First-principles data

Formula  Space group  Case  Method  Remark  Volume [Å³/atom]  lab value
iron diantimonide  No. 140  -  PBEsol  -  19.1  FeSb2 (Pnnm): volume = 20.32 Å³/atom (diffraction)
LaY2NC2  No. 164  under biaxial strain of +1% in the (0001) plane  PBEsol  -  16.7  -
SrAlGaTe4  No. 23  -  SevenNet-0 (machine-learned potential)  -  34.0  -
AlBN2  No. 6  under biaxial strain of +1.5% in the (100) plane  r2SCAN+rVV10  -  9.6  -
Mg2La2Pd  No. 139  under biaxial strain of +3% in the (001) plane  vdW-DF-C09  -  26.8  -
YSc3P4  No. 221  -  PET-OMAD-S (machine-learned potential)  -  19.2  -
cubic perovskite caesium magnesium chloride  No. 221  -  LDA  -  24.1  -
kesterite-type copper zinc tin selenide  -  -  r²SCAN  -  23.1  Cu2ZnSnSe4 (I-42m): volume = 22.93 Å³/atom (diffraction)
BiGaS3  No. 11  -  LDA  doubtful: it relaxed to a cell whose proportions differ from the given one's by over 8%  24.1  -
Zr2CoIr3In2  C222  -  HSE06  -  16.6  -
AgLiSn2Br6  R3  -  r²SCAN  -  31.7  -
LaYSeS  No. 160  -  LDA  -  23.1  -
ScInN2  No. 156  4 GPa  LDA  -  13.9  -
Cd3ZnO4  No. 139  -  vdW-DF  -  13.4  -
Mg2SeTe  R3m  -3.6% biaxial strain in the (0001) plane  HSE06  -  28.4  -
Al3B4N7  R3m  -  PBEsol  -  7.8  -
Ge5Si2C  No. 156  -  HISS  -  18.9  -
MoNiAl2  No. 225  -  BEEF-vdW  -  13.8  -
Zr6HfAl  No. 187  -  optB88-vdW  -  22.0  -
Mg3BN3  P4/mmm  +1.6% biaxial strain in the (001) plane  PBEsol  -  11.0  unstrained Mg3BN3 (P63/mmc): volume = 12.46 Å³/atom (diffraction)
Ac4N2Se3  C2/m  -  PBEsol  -  27.4  -
zinc-blende SiGe  -  +2.25% [110] uniaxial strain  GFN1-xTB (tight binding)  -  23.4  -
α-NaFeO2-type SrHfN2  -  -  PET-MAD-S 1.6 (machine-learned potential)  -  14.1  -
Ti2SSe2Te  No. 156  -  rVV10  -  23.2  -
copper monoxide  No. 131  +2.4% [001] uniaxial strain  PET-MAD-S 1.6 (machine-learned potential)  -  10.7  unstrained CuO (C2/c): volume = 10.13 Å³/atom (diffraction)
LaAuSi2  No. 166  -  r²SCAN  -  20.7  -
HfPtNiZn  No. 216  -  PET-OMat-S (machine-learned potential)  -  15.4  -
Hf3STe3Se2  No. 1  -  LDA  -  25.8  -
LaTi2Co2  No. 69  -  PET-OMat-S (machine-learned potential)  -  17.9  -
Ni4Mg3In5  No. 215  -  SOGGA  -  18.7  -
Ba2OsBiO6  No. 148  3 GPa  r2SCAN+rVV10  not the ground state  14.9  -
SrNiF6  No. 166  12 GPa  PBEsol  -  10.6  SrNiF6 (R-3m) at ambient pressure: volume = 12.02 Å³/atom (diffraction)